Q: What does DFT (PBEsol) give for Sn3PbSe4 [Pm-3m]?
A: The density is 6.849 g/cc, the average nearest-neighbor distance is 2.987 Å, the length of lattice vector a is 5.974 Å, the average distance from Pb to its 6 nearest neighbors is 2.987 Å and the average distance from Sn to its 6 nearest neighbors is 2.987 Å.

Q: What does DFT-LDA give for orthorhombic zinc silicon nitride?
A: The density is 5.016 g/cc, the average nearest-neighbor distance is 1.803 Å, the length of lattice vector a is 5.207 Å, the lattice constant b is 6.186 Å, the c-axis length is 4.995 Å and the average distance from Si to its 4 nearest neighbors is 1.743 Å.
Experiment gives it a = 5.246, b = 6.28, c = 5.022 Å (powder XRD, on the paper's own axes).

Q: What does DFT (PBEsol) give for monoclinic CsRbSnBr<sub>3</sub>I<sub>3</sub> [No. 5]?
A: The density is 4.557 g/cc, the average nearest-neighbor distance is 2.991 Å, the length of lattice vector a is 11.07 Å, the lattice constant b is 11.29 Å, the c-axis length is 7.833 Å and the angle between the a and c axes of the conventional cell is 134.5 degrees.

Task: estimate the r2SCAN+D3(BJ) result for monoclinic WMoTeSSe<sub>2</sub> [No. 6].
Answer: density 7.842 g/cc, average nearest-neighbor distance 2.498 Å, length of lattice vector a 5.745 Å, lattice constant b 3.321 Å, c-axis length 13.26 Å and angle between the a and c axes of the conventional cell 91.26 degrees

Task: estimate the DFT (PBEsol) result for orthorhombic Sc<sub>2</sub>MnS<sub>3</sub> [No. 71] (remark: not the ground state).
Answer: density 3.973 g/cc, average nearest-neighbor distance 2.537 Å, length of lattice vector a 3.611 Å, lattice constant b 5.123 Å, c-axis length 10.89 Å and average distance from Sc to its 6 nearest neighbors 2.571 Å

Q: What does DFT (PBE) give for triclinic Pd<sub>4</sub>As<sub>3</sub>PBr<sub>4</sub> [No. 1]?
A: The density is 5.917 g/cc, the average nearest-neighbor distance is 2.406 Å, the length of lattice vector a is 5.907 Å, the lattice constant b is 6.884 Å, the c-axis length is 6.909 Å and the average distance from P to its 4 nearest neighbors is 2.345 Å.

Q: What does DFT (PBE) give for tetragonal MgZn<sub>5</sub>O<sub>6</sub> [No. 115]?
A: The density is 4.101 g/cc, the average nearest-neighbor distance is 1.995 Å, the length of lattice vector a is 5.666 Å, the c-axis length is 5.640 Å, the average distance from Mg to its 4 nearest neighbors is 1.987 Å and the average distance from Zn to its 4 nearest neighbors is 2.003 Å.

Task: estimate the DFT-LDA result for Mg4Se3Te [Cm].
Answer: density 3.542 g/cc, average nearest-neighbor distance 2.574 Å and average distance from Mg to its 4 nearest neighbors 2.603 Å

Task: estimate the PBE+D3(BJ) result for monoclinic W<sub>2</sub>Re<sub>2</sub>S<sub>4</sub>TeSe<sub>3</sub> [No. 6].
Answer: density 8.999 g/cc, average nearest-neighbor distance 2.448 Å, length of lattice vector a 5.614 Å, lattice constant b 3.218 Å, c-axis length 12.59 Å and angle between the a and c axes of the conventional cell 90.30 degrees

Task: estimate the DFT (PBE) result for rhombohedral InAlO<sub>3</sub> [No. 155].
Answer: density 5.784 g/cc, average nearest-neighbor distance 1.991 Å, length of lattice vector a 5.238 Å, c-axis length 13.76 Å and average distance from Al to its 6 nearest neighbors 1.972 Å

Q: What does DFT (PBE) give for Sn5Si3 [P-43m]?
A: The density is 4.712 g/cc, the average nearest-neighbor distance is 2.671 Å, the length of lattice vector a is 6.205 Å, the average distance from Si to its 4 nearest neighbors is 2.653 Å and the average distance from Sn to its 4 nearest neighbors is 2.709 Å.

Q: What does DFT (PBEsol) give for ScIn3Si4O14 [C2]?
A: The density is 4.594 g/cc, the average nearest-neighbor distance is 1.722 Å, the length of lattice vector a is 10.28 Å, the lattice constant b is 8.619 Å, the c-axis length is 6.602 Å and the angle between the a and c axes of the conventional cell is 116.2 degrees.

Task: estimate the DFT (PBE) result for CsRbCd2F6 [Fm-3m].
Answer: density 4.967 g/cc, average nearest-neighbor distance 2.454 Å, length of lattice vector a 9.066 Å, average distance from Cs to its 12 nearest neighbors 3.205 Å and average distance from Rb to its 12 nearest neighbors 3.205 Å

Task: estimate the DFT (PBE) result for rhombohedral Ga<sub>4</sub>Al<sub>3</sub>InN<sub>8</sub> [No. 166].
Answer: density 6.260 g/cc, average nearest-neighbor distance 2.106 Å, length of lattice vector a 6.042 Å, c-axis length 14.77 Å, average distance from In to its 6 nearest neighbors 2.202 Å and average distance from Al to its 6 nearest neighbors 2.101 Å

Task: estimate the DFT (PBEsol) result for orthorhombic Ge<sub>2</sub>N<sub>2</sub>O [No. 36].
Answer: density 4.535 g/cc, average nearest-neighbor distance 1.792 Å, length of lattice vector a 9.344 Å, lattice constant b 5.785 Å, c-axis length 5.128 Å and average distance from Ge to its 4 nearest neighbors 1.818 Å
In the lab, it shows a = 9.312, b = 5.755, c = 5.105 Å (time-of-flight neutron diffraction, on the paper's own axes).

Q: What does r2SCAN meta-GGA give for Na5Ag3Se4 [P-43m]?
A: The density is 4.441 g/cc, the average nearest-neighbor distance is 2.824 Å, the length of lattice vector a is 6.558 Å, the average distance from Na to its 4 nearest neighbors is 2.850 Å and the average distance from Ag to its 4 nearest neighbors is 2.824 Å.